Simulation summary

When a neutral V_{Ge} center (next to 4 Ge) in monoclinic CGe₂ (P2₁) (24-atom simulation cell) is calculated with DFT-PBEsol, the electronic density of states near the Fermi level (within about 0.4 eV) is 0.202 states/eV per atom. We ran DFT-r2SCAN on tetragonal CaGa₃Zn (I-4m2) and found that its volume per atom is 19 A^3/atom. When a neutral O interstitial in Co3GaGe2 (P6/mmm) (36-atom cell) is calculated with DFT-r2SCAN (remark: doubtful), the largest host-atom relaxation distance is 0.524 Å. We ran r2SCAN+SOC on Tl substituting for In in Ir3InB (R-3m) (1 in 7) and found that its electronic density of states near the Fermi level (within about 0.4 eV) is 0.427 states/eV per atom. We ran DFT-HSE06 on a neutral V_{N} center (site 2 of 8) in monoclinic Al₄GaN₈Sc₃ (Cm) (32-atom simulation cell) and found that its calculated highest occupied to lowest unoccupied eigenvalue gap is 0.000 eV. We ran DFT-HSE06 on a Lu_{La} center (next to 3 As, 2 Bi and 1 Sb) in monoclinic As₂BiLa₄Sb (P2/m) (1/16 substitution) and found that its electronic density of states near the Fermi level (within about 0.4 eV) is 0.097 states/eV per atom. We ran optPBE-vdW on the (001) surface of FePt2Ni6 (C2/m) (14.4 Å film) and found that its calculated energy gap is 0.0 eV. We ran DFT-PBEsol on a Bi_{Te} center (site 4 of 4) in monoclinic Ge₇S₂SeTe₄ (Cm) (1/12 substitution) (remark: doubtful: the cells may differ in a second way, such as a distortion that only some of them made, so their differences needn't come from the stated change) and found that its energy of substitution is 1.2 eV. When a neutral Inᵢ center in trigonal Cl₆InNiRb (P312) (27-atom simulation cell) is calculated with DFT-r2SCAN, the largest host-atom relaxation distance is 0.246 Å. We ran mBEEF on trigonal HfN₄NbTa₂(11-20) surface (P3m1) (4.5 Å thick layer) (remark: doubtful: it includes the strain energy of another functional's geometry) and found that its surface energy σ is 2.3 J/m². We ran r2SCAN+SOC on TiW3 (Fm-3m) (remark: doubtful: it includes the strain energy of another functional's geometry) and found that its formation energy from the elements is 0.0 eV atom⁻¹. When BaRhZn2 (R3m) is calculated with DFT-PBEsol, the electronic density of states near the Fermi level (within about 0.2 eV) is 0.509 states/eV per atom, the mean magnitude of the group velocity on the Fermi surface is 4.145 10⁵ m/s, the G_Hill is 19.56 GPa, the polycrystalline Young's modulus (Hill) is 52.63 GPa, the elastic stiffness constant C11 is 111.9 GPa and the elastic stiffness constant C12 is 62.33 GPa. When tetragonal InNbTa (I4mm) is calculated with DFT-PBEsol, the formation energy from the elements is 0.0 eV atom⁻¹. When a neutral V_{Al} center in tetragonal Al₂CuTa (P4/mmm) (32-atom simulation cell) is calculated with DFT-r2SCAN, the average outward displacement of the defect's nearest neighbors is -0.029 Å and the largest host-atom relaxation distance is 0.116 Å. When tetragonal CuMg₄Pt(100) surface (I422) (6.4 Å thick layer) is calculated with DFT-PBEsol, the surface energy σ is 1.2 J/m². We ran DFT-r2SCAN on inverse perovskite InLa₃O and found that its unit cell dimension a is 5.084 Å. When it is measured, a = 5.19 Å (powder). When a Mn_{Cd} center (site 1 of 6) in orthorhombic Cd₈S₅SeTe₂ (Pmm2) (1/16 substitution) is calculated with vdW-DF2 (remark: doubtful: it includes the strain energy of another functional's geometry), the energy of substitution is 0.1 eV. When a neutral V_{Cd} center (site 2 of 2) in triclinic Cd₄GeO₁₆Sn₅ (P-1) (26 atoms per supercell, pure elements as reference) is calculated with DFT-HSE06, the formation enthalpy is 5.6 eV. When Sb substituting for Ge (next to 4 Ge) in GeSi2 (P-3m1) (1 in 16) is calculated with DFT-r2SCAN, the unit cell dimension a is 3.894 Å, the unit-cell edge length c is 19.38 Å, the average bond length at the dopant site (4 nearest neighbors) is 2.599 Å and the relative variation of the volume per atom is 1.174 %. We ran DFT-HSE06 on orthorhombic barium zincate(100) surface (Pna2₁) (15.8 Å thick layer) and found that its ⟨dNN⟩ is 2.066 Å, its film thickness measured between the outermost atomic centers is 15.65 Å and its shortest interatomic distance d_min is 1.866 Å. When triclinic CNiO₅ (P1) is calculated with r2SCAN+rVV10, the unit cell dimension a is 3.092 Å, the b-axis lattice constant is 4.427 Å, the unit-cell edge length c is 5.662 Å, the ρ is 3.298 g/cm3, the ⟨dNN⟩ is 1.357 Å and the average layer spacing d_avg is 5.557 Å. When CaLaPd4Ga2 (P-6m2) is calculated with OFR2, the electronic density of states near the Fermi level (within about 0.2 eV) is 0.503 states/eV per atom. We ran DFT-HSE06 on a neutral V_{Ba} center (site 1 of 2) in trigonal Ba₃O₉Sb₂Y (P-3m1) (30 atoms per supercell, pure elements as reference) (remark: doubtful: it includes the strain energy of another functional's geometry) and found that its formation enthalpy is 4.6 eV. We ran HSE12s on a neutral Si vacancy in a sheet of SiAsS (36-atom cell) and found that its calculated maximum bandgap in the neighbourhood of the Fermi energy is 1.311 eV and its calculated highest occupied to lowest unoccupied eigenvalue gap is 0.804 eV.